{"formula": "Pt5Ge2Si3", "sg": "P4/mmm", "xc": "DFT-PBE", "density of states within about 0.2 eV of the Fermi level [states/eV per atom]": 0.388}
{"formula": "InBNSb", "sg": "P3m1", "xc": "DFT-r2SCAN", "density of states within about 0.2 eV of the Fermi level [states/eV per atom]": 0.116, "shear modulus (Hill average) [GPa]": 49.78, "Young's modulus (Hill average) [GPa]": 127.5, "elastic constant C11 [GPa]": 179.4, "elastic constant C12 [GPa]": 67.83, "elastic constant C13 [GPa]": 36.02}
{"formula": "HfTaCSi", "sg": "R3m", "case": "lattice parameters set to HfMoCSi values", "xc": "DFT-PBEsol", "density of states within about 0.2 eV of the Fermi level [states/eV per atom]": 0.693, "mean Fermi velocity [10⁵ m/s]": 3.577}
{"formula": "InGaNSb", "sg": "P3m1", "case": "+3% (0001) biaxial strain", "xc": "DFT-PBE", "density of states within about 0.2 eV of the Fermi level [states/eV per atom]": 0.187, "mean in-plane stress, positive in tension [GPa]": 3.286}
{"formula": "TiPd2Mg", "sg": "P4/mmm", "xc": "DFT-r2SCAN", "remark": "doubtful: the average over energy may be far from the value at the Fermi level itself, and can even change the other way", "density of states within about 0.2 eV of the Fermi level [states/eV per atom]": 0.824}
{"formula": "Nb4AlN5", "sg": "C2/m", "case": "-1% (100) biaxial strain", "xc": "DFT-r2SCAN", "density of states within about 0.2 eV of the Fermi level [states/eV per atom]": 0.331, "mean in-plane stress, positive in tension [GPa]": -2.294}
{"formula": "TaNbRu5Pt", "sg": "Pmm2", "xc": "DFT-PBEsol", "density of states within about 0.2 eV of the Fermi level [states/eV per atom]": 0.962}
{"formula": "LiGaSTe", "sg": "Fmmm", "case": "at 1 GPa", "xc": "DFT-PBEsol", "density of states within about 0.2 eV of the Fermi level [states/eV per atom]": 0.421}
{"formula": "Sc2TeSe", "sg": "R-3m", "xc": "optB88-vdW", "density of states within about 0.2 eV of the Fermi level [states/eV per atom]": 0.599}
{"formula": "AgCo", "sg": "P-6m2", "xc": "SCAN", "density of states within about 0.2 eV of the Fermi level [states/eV per atom]": 0.461, "mean Fermi velocity [10⁵ m/s]": 5.929, "spin polarisation near the Fermi level [%]": -45.69, "largest spin moment on one atom [μB]": 1.941}
{"formula": "AuC6", "sg": "P6/mmm", "xc": "DFT-PBEsol", "density of states within about 0.2 eV of the Fermi level [states/eV per atom]": 0.191, "elastic constant C11 [GPa]": 642.0, "elastic constant C12 [GPa]": 120.6, "elastic constant C13 [GPa]": 23.13, "elastic constant C33 [GPa]": 17.92, "elastic constant C44 [GPa]": -5.33}
{"formula": "SnSeTe", "sg": "P-3m1", "xc": "PBE+rVV10L", "density of states within about 0.2 eV of the Fermi level [states/eV per atom]": 0.476}
{"formula": "Pt3SSe3Te2", "sg": "P3m1", "case": "+0.5% (0001) biaxial strain", "xc": "DFT-PBE", "remark": "doubtful", "density of states within about 0.2 eV of the Fermi level [states/eV per atom]": 0.293}
{"formula": "LaPd5", "sg": "P6/mmm", "xc": "DFT-r2SCAN", "remark": "doubtful: the average over energy may be far from the value at the Fermi level itself, and can even change the other way", "density of states within about 0.2 eV of the Fermi level [states/eV per atom]": 0.754}
{"formula": "fluorite-type CoSi2", "sg": "Fm-3m", "xc": "DFT (LDA)", "density of states within about 0.2 eV of the Fermi level [states/eV per atom]": 0.342, "mean Fermi velocity [10⁵ m/s]": 7.532}
{"formula": "Nb2CSn MAX phase", "xc": "DFT-r2SCAN", "density of states within about 0.2 eV of the Fermi level [states/eV per atom]": 0.412}
{"formula": "TiC", "sg": "P63/mmc", "xc": "DFT-PBE", "density of states within about 0.2 eV of the Fermi level [states/eV per atom]": 0.131}
{"formula": "IrNiCu4Ga4", "sg": "P4mm", "case": "-2.25% strain along the [001] axis, no transverse cell relaxation", "xc": "DFT-PBEsol", "density of states within about 0.2 eV of the Fermi level [states/eV per atom]": 0.435, "energy relative to the unstrained cell [meV/atom]": 4.047, "uniaxial stress, positive in tension [GPa]": -4.409}
{"formula": "NbSSe", "case": "two-dimensional structure, +0.75% in-plane uniaxial strain perpendicular to the shortest lattice vector", "xc": "RPBE+SOC", "density of states within about 0.2 eV of the Fermi level [states/eV per atom]": 0.932}
{"formula": "LaPd2In", "sg": "P63/mmc", "case": "P = 8 GPa", "xc": "DFT-PBEsol", "remark": "doubtful: the average over energy may be far from the value at the Fermi level itself, and can even change the other way", "density of states within about 0.2 eV of the Fermi level [states/eV per atom]": 0.501}
{"formula": "Co3NiSiGe", "sg": "P3m1", "xc": "DFT-PBEsol", "density of states within about 0.2 eV of the Fermi level [states/eV per atom]": 0.794, "spin polarisation near the Fermi level [%]": -9.19, "largest spin moment on one atom [μB]": 0.408}
{"formula": "NbCr2C3", "sg": "P-62m", "case": "at 10 GPa", "xc": "DFT-r2SCAN", "density of states within about 0.2 eV of the Fermi level [states/eV per atom]": 0.530}
{"formula": "NbSnSe4", "sg": "P2/m", "xc": "PBE+D3(BJ)", "density of states within about 0.2 eV of the Fermi level [states/eV per atom]": 0.474}
{"formula": "GeSiCSn", "sg": "Pmm2", "xc": "DFT-PBE", "density of states within about 0.2 eV of the Fermi level [states/eV per atom]": 0.290, "mean Fermi velocity [10⁵ m/s]": 7.860}
{"formula": "LaPtCdCu", "sg": "F-43m", "xc": "DFT-PBE", "density of states within about 0.2 eV of the Fermi level [states/eV per atom]": 0.477, "mean Fermi velocity [10⁵ m/s]": 6.005}
{"formula": "NaSb", "sg": "P63/mmc", "case": "initial structure: wurtzite", "xc": "optB88-vdW", "density of states within about 0.2 eV of the Fermi level [states/eV per atom]": 0.731, "energy relative to the P21/c structure [meV/atom]": 603.6}
{"formula": "Zr4CN3", "sg": "Cmmm", "case": "-1% uniaxial strain along [001]", "xc": "DFT (LDA)", "density of states within about 0.2 eV of the Fermi level [states/eV per atom]": 0.267, "energy relative to the unstrained cell [meV/atom]": 1.533, "uniaxial stress, positive in tension [GPa]": -4.220}
{"formula": "SrFeO2", "sg": "P4/mmm", "case": "+2.4% (001) biaxial strain", "xc": "WC", "density of states within about 0.2 eV of the Fermi level [states/eV per atom]": 0.489, "mean Fermi velocity [10⁵ m/s]": 3.254, "spin polarisation near the Fermi level [%]": -68.36, "largest spin moment on one atom [μB]": 2.807, "energy relative to the unstrained cell [meV/atom]": 12.40, "mean in-plane stress, positive in tension [GPa]": 5.945, "lab value": "unstrained SrFeO2 (P4/mmm): ordered moment = 3.6 μB (for Fe, 10 K, neutron powder diffraction)"}
{"formula": "LiNbNCl", "sg": "P-6m2", "case": "at 9 GPa", "xc": "DFT-PBE", "density of states within about 0.2 eV of the Fermi level [states/eV per atom]": 0.485}
{"formula": "Mn2AuAl", "sg": "Pmmm", "case": "+1.5% equibiaxial strain in (001), other strain components zero", "xc": "DFT (LDA)", "density of states within about 0.2 eV of the Fermi level [states/eV per atom]": 0.904, "mean Fermi velocity [10⁵ m/s]": 2.852, "spin polarisation near the Fermi level [%]": -42.04, "largest spin moment on one atom [μB]": 2.797}
{"formula": "hafnium disilicide", "sg": "Immm", "xc": "WC", "density of states within about 0.2 eV of the Fermi level [states/eV per atom]": 0.564, "mean Fermi velocity [10⁵ m/s]": 5.763}
{"formula": "SbVSe4", "case": "two-dimensional structure, in-plane uniaxial ε = +1.6%, ⊥ shortest lattice translation, other dimensions kept constant", "xc": "DFT-PBEsol", "density of states within about 0.2 eV of the Fermi level [states/eV per atom]": 0.500, "largest spin moment on one atom [μB]": 0.381, "energy relative to the unstrained cell [meV/atom]": 1.955, "uniaxial stress, positive in tension [N/m]": 1.045}